* Ga$_{2}$TeS (#69), under an applied pressure of 4 GPa: DFT-PBEsol a 6.334 Å, lattice parameter b 10.25 Å, c lattice constant 10.45 Å, volumetric mass density 5.853 g/cm3, mean NN distance 2.588 Å, average distance from the Ga site to its first coordination shell 2.829 Å
* WMo$_{3}$S$_{4}$Se$_{4}$ (#156): r2SCAN+D3(BJ) a 3.234 Å, c lattice constant 25.35 Å, volumetric mass density 6.623 g/cm3, mean NN distance 2.456 Å, minimum distance from Mo to its nearest neighbors 2.407 Å, longest Mo bond length in the first coordination shell 2.520 Å
* Rb2Mn3PdO6 (R3m): PBE+U a 6.372 Å, c lattice constant 19.13 Å
* Sn$_{4}$S$_{5}$Se$_{3}$ (#8), -1.6% biaxial strain parallel to (001): DFT-PBEsol a 12.63 Å, lattice parameter b 7.303 Å, c lattice constant 7.469 Å, volumetric mass density 5.085 g/cm3, mean NN distance 2.596 Å, minimum distance from Sn to its nearest neighbors 2.555 Å
* Ru7Rh2Pt5 (P3m1): DFT-PBEsol a 2.713 Å, c lattice constant 30.73 Å, volumetric mass density 16.00 g/cm3, mean NN distance 2.630 Å, minimum distance from Pt to its nearest neighbors 2.713 Å, longest Pt bond length in the first coordination shell 2.856 Å
* Al$_{2}$B$_{3}$N$_{5}$ (#5), -1.5% biaxial strain parallel to (001): DFT-PBEsol a 8.462 Å, lattice parameter b 3.897 Å, c lattice constant 6.043 Å, volumetric mass density 3.522 g/cm3, mean NN distance 1.630 Å, minimum distance from Al to its nearest neighbors 1.827 Å
* InGa$_{2}$Al$_{3}$N$_{6}$ (#8), -1.2% biaxial strain parallel to (010): DFT-PBE a 11.78 Å, lattice parameter b 3.247 Å, c lattice constant 7.568 Å, volumetric mass density 4.980 g/cm3, mean NN distance 1.918 Å, minimum distance from Ga to its nearest neighbors 1.926 Å
* EuNi2As2 (I4/mmm), -1.6% biaxial strain in the (001) plane: DFT-PBE a 4.043 Å, c lattice constant 10.33 Å, volumetric mass density 8.242 g/cm3, mean NN distance 2.523 Å, minimum distance from As to its nearest neighbors 2.363 Å, longest As bond length in the first coordination shell 2.363 Å; vs experimental value: unstrained EuNi2As2 (tetragonal ThCr2Si2-type, I4/mmm): a = 4.114, c = 10.091 Å (single crystal, 300 K, diffraction)
* HfTa2Nb4N7 (Cm), +1% biaxial strain in the (001) plane: DFT-PBE a 10.47 Å, lattice parameter b 3.135 Å, c lattice constant 9.511 Å, volumetric mass density 10.81 g/cm3, mean NN distance 2.191 Å, minimum distance from Ta to its nearest neighbors 2.116 Å
* Sn$_{9}$Si$_{7}$ (#8): DFT (r2SCAN) a 8.601 Å, lattice parameter b 8.581 Å, c lattice constant 12.15 Å, volumetric mass density 4.685 g/cm3, mean NN distance 2.572 Å, ∠(a, c) of the conventional cell 90.19 degrees
* In$_{4}$AlSb$_{5}$ (#44): DFT-PBEsol a 4.572 Å, lattice parameter b 22.80 Å, c lattice constant 6.431 Å, volumetric mass density 5.426 g/cm3, mean NN distance 2.761 Å, minimum distance from Al to its nearest neighbors 2.673 Å
* zinc hexafluorostannate (#6): PBE+D3(BJ) a 4.185 Å, lattice parameter b 5.664 Å, c lattice constant 4.937 Å, volumetric mass density 4.650 g/cm3, mean NN distance 1.950 Å, ∠(a, c) of the conventional cell 114.5 degrees